Computed values

When iron trifluoride in Im3̄, cubic is calculated with r2SCAN+U, the volume is 13 Å³/atom. Measurements on FeF3 (R-3c) find a volume of 12.98 Å³/atom (diffraction). We ran DFT-r2SCAN on Li2CuGe in P4/nmm and found that its volume is 13 Å³/atom. When CoFeF₆ in R3̄, rhombohedral is calculated with DFT-PBE, the calculated density is 3.49 g/cc, the ΔE vs. competing phases is 4 meV per atom and the energy of cohesion is 4.08 eV/atom. We ran r2SCAN+rVV10 on BaNi₂Sb₂ in C2/m, monoclinic and found that its E_f is -0.6 eV/atom. When Ti2TaZnC2 in P63/mmc is calculated with DFT-r2SCAN, the volume is 13 Å³/atom. When strontium zirconium oxide in Pnma, orthorhombic is calculated with DD-r2SCANH with spin-orbit coupling, the DD-r2SCANH minimum direct gap minus fundamental gap is 0.03 eV. We ran r2SCAN+rVV10 on TiNiSb in F-43m and found that its net magnetization is 0.0 Bohr magnetons per atom. We ran a learned potential, which relaxed it where DFT didn't on Cr2Si2O7 in P-31m and found that its MLIP-optimized volume is 11.79 Å³/atom, its MLIP formation energy of the MLIP-relaxed structure is -2.748 eV/atom and its energy above the hull after geometry optimization with a machine-learning force field alone is 44 meV per atom. When delta-vanadia is calculated with DFT-r2SCAN, the volume is 11 Å³/atom. In experiments on V2O5 (Pmmn), the volume is 12.65 Å³/atom (diffraction). When BCT-zinc(II) oxide is calculated with DFT-HSE06, the calculated E_gap is 2.5 eV. Experiment gives ZnO (phase not stated) a band gap of 3.37 eV (direct, bulk, approximate). We ran DFT-HSE06 on Li2Hf3O7 in P63 and found that its calculated direct band gap is 6.35 eV, its calculated fundamental gap including spin–orbit effects is 6.35 eV, its calculated density is 8.21 g/cc and its ΔE vs. competing phases is 9 meV per atom. We ran r2SCAN+rVV10 on K₂AgAuCl₆ in P2₁/c, monoclinic and found that its volume is 26 Å³/atom. When Zr₂Ti₂SbAs in I4mm, tetragonal is calculated with DFT-r2SCAN, the calculated E_gap is 0.0 eV. We ran DFT-r2SCAN on V2O4·H2O in Fmm2 and found that its calculated E_gap is 2.1 eV. In the lab, V2H2O5 (C2/m) shows an optical gap of 1.2 eV (nanostructure, absorption onset from reflectance). We ran DFT-r2SCAN on sodium germyl in Pnma, orthorhombic and found that its modulus of rigidity (G) is 7.3 GPa and its Young's modulus (Y) is 19 GPa. We ran r2SCAN+U on LiMn₃O₆ in P2₁/m, monoclinic and found that its volume is 10 Å³/atom.